DFT (LDA) predicts that PdNiGe2 (space group P21/m) (uniaxial strain ε = -0.75% along [010]) has a DOS near E_F (about ±0.2 eV) of 0.353 states/eV per atom.
DFT (LDA) gives beta-Sn3N4 (space group P63/m) (remark: doubtful: it includes the strain energy of another functional's geometry) a formation energy per atom of 0.01 eV/atom.
DFT-r2SCAN predicts that TaNb3W4Mo4 (space group Cm) (uniaxial strain ε = -1.5% along [100]) has a computed VBM–CBM gap of 0.00 eV.
LDA (VWN) gives Ca2CrReO6 (space group Fm-3m) (on the lattice of Sr2CrReO6) (remark: doubtful) a DOS near E_F (about ±0.2 eV) of 0.236 states/eV per atom, an electron spin polarization in an energy window around E_F of -96.80 % and a highest spin magnetic moment among all atomic sites of 2.020 μ_B.
PBE+D3(BJ) gives InGa5N6 (space group Cm) (uniaxial strain ε = +3% along [100]) a hole effective mass (harmonic mean over directions) of 0.365 m_0.
DFT-PBE gives Mo (space group Im-3m) a DOS near E_F (about ±0.2 eV) of 0.638 states/eV per atom, a mean Fermi speed of 7.687 10⁵ m/s, a Hill shear modulus of 117.8 GPa, a polycrystalline Young's modulus (Hill) of 306.8 GPa, a second-order elastic constant C11 of 455.4 GPa and a second-order elastic constant C12 of 159.6 GPa. Measurements on it find a shear modulus of 116 GPa (bcc), a Young's modulus of 329 GPa (bcc), a C11 of 465 GPa (bcc, single crystal) and a C12 of 161.6 GPa (298 K, ultrasonic pulse superposition).
DFT-PBEsol predicts that HfTaV2Si4 (space group Pmmm) has a formation energy per atom of -0.35 eV/atom.
DFT-PBE gives Sr2PtTeO6 (space group I4/m) (at 4 GPa) a mean atomic volume of 13.5 Å³/atom.
DFT-PBEsol gives B2 ZnLa a DOS near E_F (about ±0.2 eV) of 1.007 states/eV per atom, a mean Fermi speed of 4.403 10⁵ m/s, a Hill shear modulus of 26.85 GPa, a polycrystalline Young's modulus (Hill) of 68.87 GPa, a second-order elastic constant C11 of 72.76 GPa and a second-order elastic constant C12 of 42.79 GPa.
DFT-r2SCAN gives CsCl-type CoSi (space group Pm-3m) (+3.6% isotropic strain within the (111) plane) a mean atomic volume of 11.0 Å³/atom.
DFT-PBEsol predicts that γ-NaFeO2 has an electron effective mass m* of 3.27 m_0.
SevenNet-0 (machine-learned potential) predicts that Si4GeC2Sn (space group Pm) has a mean atomic volume of 16.1 Å³/atom.
optB88-vdW gives tetragonal WSi2 (space group I4/mmm) a min. optical phonon freq. at Γ (imag. as negative) of 240.1 cm^-1.
DFT-PBEsol predicts that InAlO3 (space group R3c) has a hole effective mass (harmonic mean over directions) of 2.700 m_0, a Hill shear modulus of 101.8 GPa, a polycrystalline Young's modulus (Hill) of 257.2 GPa, a second-order elastic constant C11 of 375.9 GPa and a second-order elastic constant C12 of 155.3 GPa.
PET-OMAD-S (machine-learned potential) gives AuAg2Cd (space group Fm-3m) a mean atomic volume of 17.4 Å³/atom.
DFT-PBE gives Hf2ZrSnO8 (space group Cmmm) (P = 1.5 GPa) a mean atomic volume of 12.7 Å³/atom.
PET-OMAD-S (machine-learned potential) predicts that Cd4S3Se (space group P-43m) (-2% uniaxial strain along [110]) has a strain-induced change in total energy of 1.467 meV/atom and a uniaxial tensile stress (negative in compression) of -0.926 GPa.
DFT-r2SCAN gives Mg7ZnO8 (space group Cmmm) a computed VBM–CBM gap of 4.74 eV.
DFT (LDA) predicts that SrAs2O6 (space group P-31m) (P = 8 GPa) has a unit-cell parameter a of 4.815 angstrom, a c-axis length of 5.173 angstrom, a crystallographic density D_x of 5.332 g/cc, a mean distance to the closest neighbouring atom of 1.889 angstrom, a shortest Sr–neighbor distance in the first coordination shell of 2.407 angstrom and a longest Sr–X distance (X = first-shell neighbor) of 2.407 angstrom. In experiments on SrAs2O6 (PbSb2O6 type, P-31m) at ambient pressure, a = 4.85, c = 5.41 Å.
DFT (LDA) predicts that SiSn (space group I-4m2) has a formation energy per atom of 0.28 eV/atom.
DFT-r2SCAN predicts that GeSi3 (space group P2/m) (+0.8% isotropic strain within the (001) plane) has a strain-induced change in total energy of 1.686 meV/atom and an average in-plane stress (σ_xx + σ_yy)/2 (tensile > 0) of 1.685 GPa.
DFT-PBEsol gives vacancy-ordered double perovskite Cs2TeCl6 (space group Fm-3m) (-1.5% uniaxial strain along [110], other dimensions held) a strain-induced change in total energy of 0.467 meV/atom and a uniaxial tensile stress (negative in compression) of -0.328 GPa.
revPBE predicts that a free-standing 2D crystal of V2O5 has an electron affinity of 6.87 eV.
DFT-PBE gives MgRuSn4 (space group I4/mcm) (-2.4% isotropic strain within the (001) plane) a unit-cell parameter a of 6.686 angstrom, a c-axis length of 11.55 angstrom, a crystallographic density D_x of 7.720 g/cc, a mean distance to the closest neighbouring atom of 2.840 angstrom, a shortest Ru–neighbor distance in the first coordination shell of 2.831 angstrom and a longest Ru–X distance (X = first-shell neighbor) of 2.888 angstrom. In the lab, unstrained MgRuSn4 (I4/mcm) shows a = 6.747, c = 11.181 Å (diffraction).